formula  space group  method  V/N [A^3/atom]  lab value
Hf3Sn2B3  P-6m2  PBEsol  15.1  -
B3Se2S  C2/m  HSE06  17.7  -
LiBaAgSnS4  I-4  r2SCAN  24.5  -
Li2CdGeO4  Pc  r2SCAN  11.8  Li2CdGeO4 (Pmn21): volume 11.65 Å³/atom (diffraction)
AcO  P3m1  r2SCAN+rVV10  22.9  -
NbSb31O48  P1  r2SCANh  17.0  -
ZnS  Cmcm  rev-vdW-DF2  22.6  ZnS (8-layer polytype, P63mc): volume 19.71 Å³/atom (diffraction)
LiMgHf2B6  P-3m1  r2SCAN  10.9  -